| Formula | Symmetry | Case | Theory | Remark | Result | observed |
|---|---|---|---|---|---|---|
| Pd4La3SrAs4 | C2/m | - | PBEsol | - | calculated bandgap energy 0.00 eV | - |
| Ni5Pd2Pt2 | C2/m | (100) surface plane, 20.8 Å thick layer | HISS | - | calculated bandgap energy 0.00 eV | - |
| ScSbTe | Pnma | - | BEEF-vdW | doubtful: it includes the strain energy of another functional's geometry | heat of formation -0.80 eV atom⁻¹ | - |
| MoHfO4 | Cmmm | neutral vacancy on the oxygen sublattice (V_O) (next to 1 Hf and 2 Mo), 24 atoms per supercell | HSE06 | - | total spin magnetic moment of the cell 8 Bohr magnetons; maximum site-projected spin moment 1.258 Bohr magnetons | - |
| magnesium disulfate | P-1 | gold incorporated on the magnesium sublattice (Au_Mg) (site 1 of 2), substitution level 1/4 | HSE06 | - | calculated widest band gap in the vicinity of the Fermi level 3.110 eV; calculated HOMO-LUMO gap 2.737 eV; total spin magnetic moment of the cell 1 Bohr magnetons; maximum site-projected spin moment 0.655 Bohr magnetons | - |
| Mn2TaS6 | C2/m | free-standing 2D crystal, 2 ML | LDA | doubtful: the k-mesh, or the interpolation on it, may be too coarse | magnetic moment 0.57 Bohr magnetons per atom | - |
| La3Cr2N6 | I4/mmm | (101) surface, 7.5 Å film | HISS | doubtful | maximum site-projected spin moment 1.808 Bohr magnetons | - |
| Sr2GaNbO6 | I4/m | - | r2SCAN | - | calculated bandgap energy 3.88 eV | band gap = 3.8 eV (powder, diffuse reflectance) |
| ordered Hf0.5Zr2.5In2 | P4/mmm | (110) surface plane, 4.4 Å thick layer | r2SCAN | - | surface energy per unit area 1.44 J/m^2 | - |
| Cu2Au10Ca | P-1 | neutral vacancy on the copper sublattice (V_Cu), 26-atom simulation cell, with respect to the elemental phases | r2SCAN | - | energy of formation 0.74 eV | - |
| Mn4GeS8 | F-43m | - | SevenNet-0 (machine-learned potential) | - | heat of formation -0.57 eV atom⁻¹ | - |
| CoSn2 | I4/mcm, No. 140 | Na incorporated on the Co sublattice, 1/8 substitution | PBEsol | - | electronic density of states near the Fermi level (within about 0.4 eV) 0.575 states/eV per atom | - |